{"formula": "BTeF", "sg": "#156", "xc": "r2SCAN+D3(BJ)", "volume [Å³ per atom]": 19.6}
{"formula": "CaIn2PbBr6", "sg": "#146", "case": "uniaxially strained by +1.5% along [0001]", "xc": "DFT (PBEsol)", "volume [Å³ per atom]": 35.7}
{"formula": "InSnSb", "sg": "P3m1", "case": "+0.75% uniaxial strain along [0001]", "xc": "OFR2", "volume [Å³ per atom]": 28.5}
{"formula": "Bi2TlO4F", "sg": "#12", "xc": "SevenNet-l3i5 (machine-learned potential)", "volume [Å³ per atom]": 15.0}
{"formula": "RbScC2S6", "sg": "#148", "xc": "DFT (PBEsol)", "volume [Å³ per atom]": 24.4}
{"formula": "Ti6IrBi", "sg": "#200", "case": "+1.5% (001) biaxial strain", "xc": "PET-OMat-S (machine-learned potential)", "volume [Å³ per atom]": 17.4}
{"formula": "TaCoPtZn", "sg": "#119", "xc": "vdW-DF", "volume [Å³ per atom]": 14.8}
{"formula": "Pd2Te", "sg": "#194", "xc": "r2SCAN-L", "volume [Å³ per atom]": 19.9}
{"formula": "Cs2SnHgBr6", "sg": "R-3", "xc": "DFT-LDA", "volume [Å³ per atom]": 34.3}
{"formula": "RbCsAuBi", "sg": "#40", "xc": "DFT (PBEsol)", "volume [Å³ per atom]": 40.4}
{"formula": "Ti2Pb", "sg": "#63", "xc": "SG4", "volume [Å³ per atom]": 18.6}
{"formula": "ordered In0.875Al0.125N", "sg": "#156", "xc": "GFN1-xTB (tight binding)", "volume [Å³ per atom]": 16.8}
{"formula": "Co2Cu5Ni", "sg": "#10", "xc": "DFT (PBEsol)", "volume [Å³ per atom]": 10.9}
{"formula": "theta-tantalum nitride", "sg": "#187", "xc": "HSE12s", "volume [Å³ per atom]": 10.6, "experiment": "volume = 10.78 Å³/atom (diffraction)"}
{"formula": "Sc4ZnCd3Sn4", "sg": "#44", "xc": "HSEsol", "remark": "doubtful: it relaxed to a cell whose proportions differ from the given one's by over 8%", "volume [Å³ per atom]": 21.3}
{"formula": "oxygen", "sg": "#136", "case": "under an applied pressure of 3 GPa", "xc": "r2SCAN+D3(BJ)-ATM", "volume [Å³ per atom]": 13.6}
{"formula": "Ca2HgGe", "sg": "#139", "xc": "HSE06 hybrid DFT", "volume [Å³ per atom]": 25.8}
{"formula": "LaPtAs", "sg": "#63", "xc": "MS0", "volume [Å³ per atom]": 22.2}
{"formula": "In4AlAsBi4", "sg": "#160", "xc": "SOGGA", "volume [Å³ per atom]": 34.3}
{"formula": "HgMg2S2Se", "sg": "#160", "xc": "HSE06 hybrid DFT", "volume [Å³ per atom]": 24.9}
{"formula": "Ag2Cu3Al2", "sg": "#12", "case": "uniaxially strained by -2% along [001]", "xc": "PET-MAD-S 1.6 (machine-learned potential)", "volume [Å³ per atom]": 13.9}
{"formula": "CaMgGe", "sg": "P4/nmm", "xc": "DFT-LDA", "volume [Å³ per atom]": 22.9}
{"formula": "Sr4S3O", "sg": "C2/m", "xc": "DFT (PBEsol)", "volume [Å³ per atom]": 24.0}
{"formula": "TiPdZnIn", "sg": "#216", "xc": "r2SCAN meta-GGA", "volume [Å³ per atom]": 16.4}